## anhydrous magnesium chloride (P4₂/mnm, No. 136), +1% biaxial strain parallel to (001)
DFT (PBEsol) results
electron band mass: 0.37 m_e

## Ba₃ZrTi₂O₉ (P4mm, No. 99)
DFT (PBEsol) results
electron band mass: 0.64 m_e

## Ag₂CuAl₂ (I4/mmm, No. 139), in the unit cell of Co₂CuAl₂
DFT (PBE) results
average DOS within approximately ±0.2 eV of the Fermi level: 0.199 states/eV per atom

## Ga₆NP₅ (C222, No. 21), +2.4% biaxial strain parallel to (001)
PW91 results
calculated band gap: 0.56 eV

## In₅PAs₄ (I-4, No. 82)
r2SCAN+D3(BJ)-ATM results
directionally averaged hole effective mass (harmonic mean): 0.062 m_e

## CdSnSe₂ (P4mm, No. 99)
r2SCAN+rVV10 results
average DOS within approximately ±0.2 eV of the Fermi level: 0.128 states/eV per atom

## In₃GaAlSb₅ (R3m, No. 160)
MACE-MPA-0+D3(BJ) (machine-learned potential) results
bulk modulus B0: 48 GPa

## zinc metasilicate ilmenite, under uniaxial strain of +1.5% in the [1-100] direction
WC results
calculated minimum direct energy gap: 3.648 eV

## C (R-3m), +0.5% uniaxial strain along [1-100]
GFN1-xTB (tight binding) results
E_strained − E_unstrained: 0.710 meV/atom
uniaxial normal stress (compression negative): 5.220 GPa

## Hg2SSe (P3m1), -2% biaxial strain in the (0001) plane
SevenNet-0 (machine-learned potential) results
remark: without LO-TO splitting
top zone-centre optical mode: 231 cm⁻¹

## α-strontium disilicide, +2.25% biaxial strain parallel to (001)
DFT (PBE) results
remark: without LO-TO splitting
top zone-centre optical mode: 398 cm⁻¹

## LuScO3 (P3m1)
DFT (PBEsol) results
remark: without LO-TO splitting
top zone-centre optical mode: 550 cm⁻¹

## CoPdPt₂Ge₂Si₂ (I4mm, No. 107), +1% biaxial strain parallel to (001)
DFT (PBEsol) results
V/N: 14.3 Å³ per atom

## MoWTi₂O₈ (Cm, No. 8)
PET-MAD-S 1.6 (machine-learned potential) results
bulk modulus B0: 170 GPa

## ZrVWC₂ (R3m, No. 160)
PET-OMAD-S (machine-learned potential) results
bulk modulus B0: 227 GPa

## HfScW₂Mo₂ (Imm2, No. 44)
DFT (r2SCAN) results
V/N: 18.1 Å³ per atom

## Zn₂HfSnO₆ (R3, No. 146), under uniaxial strain of +0.5% in the [11-20] direction
DFT (PBEsol) results
calculated minimum direct energy gap: 2.618 eV

## AgTaS3 (R3c)
MACE-MPA-0 (machine-learned potential) results
lowest Γ-point phonon frequency excluding acoustic modes (imaginary reported as negative): 30.85 cm⁻¹

## Hf₂Zr₂C₃N (R3m, No. 160)
DFT (PBEsol) results
remark: doubtful: it includes the strain energy of another functional's geometry
heat of formation: -1.25 eV per atom

## rock-salt hafnium(III) nitride (Fm-3m, No. 225)
DFT (r2SCAN) results
average DOS within approximately ±0.2 eV of the Fermi level: 0.294 states/eV per atom
Fermi velocity averaged over the Fermi surface: 11.19 10⁵ m/s

## GdWVO₆ (P-31c, No. 163)
PBE+U results
largest on-site spin moment: 6.850 Bohr magnetons

## Sn₂Ge₅Si (P3m1, No. 156), under uniaxial strain of +0.75% in the [0001] direction
GFN1-xTB (tight binding) results
E_strained − E_unstrained: 0.485 meV/atom
uniaxial normal stress (compression negative): 0.761 GPa

## Sn₂PbSi (Pmm2, No. 25), -1.5% biaxial strain parallel to (001)
DFT (PBE) results
V/N: 33.4 Å³ per atom

## hafnium zirconate (Pban, No. 50)
DFT (PBE) results
heat of formation: -3.47 eV per atom

## HfTiN₂ (P4/mmm, No. 123), +3% biaxial strain parallel to (001)
PET-OMat-S (machine-learned potential) results
remark: without LO-TO splitting
top zone-centre optical mode: 555 cm⁻¹

## MgZnO₂ (P3m1, No. 156), +1.6% biaxial strain parallel to (0001)
DFT (PBE) results
V/N: 12.5 Å³ per atom

## MgVO₃ (Cmcm, No. 63)
vdW-DF results
largest on-site spin moment: 0.983 Bohr magnetons

## Ge5C3 (P3m1)
PET-OMat-S (machine-learned potential) results
elastic stiffness c44: 41.21 GPa
Poisson's ratio from the Hill-averaged bulk and shear moduli: 0.285
Vickers hardness HV from an empirical formula: 8.148 GPa
speed of sound (longitudinal, polycrystalline): 5.643 km/s
polycrystalline shear wave velocity: 3.093 km/s
θD from the mean sound velocity: 419.2 K

## Ag₂Cu₃Al₅ (C2/m, No. 12), strained +4.5% in shear between [001] and [010]
PET-OMAD-S (machine-learned potential) results
E_strained − E_unstrained: 4.978 meV/atom
shearing stress (τ): 2.349 GPa

## niobium monophosphide (I4₁md, No. 109)
DFT (PBEsol) results
remark: doubtful
elastic stiffness c11: 337.5 GPa
elastic stiffness c12: 171.2 GPa
elastic stiffness c13: 147.5 GPa
elastic stiffness c33: 240.7 GPa
lab value: C11 350 GPa (tetragonal non-centrosymmetric, single crystal, 77 K, ultrasound pulse-echo), C33 280 GPa (tetragonal, 1.8 K, ultrasound pulse-echo with density)

## WMoSe₂Te₂ (P3m1, No. 156), -1% biaxial strain parallel to (0001)
optB88-vdW results
calculated minimum direct energy gap: 1.094 eV

## cubic mercury(II) telluride (F-43m, No. 216)
DFT (r2SCAN) results
lattice parameter along the a axis: 6.578 angstrom
density ρ: 7.657 g/cm3
average nearest-neighbor distance: 2.849 angstrom
lab value: a = 6.453 Å, density 8120 kg/m³ (cubic)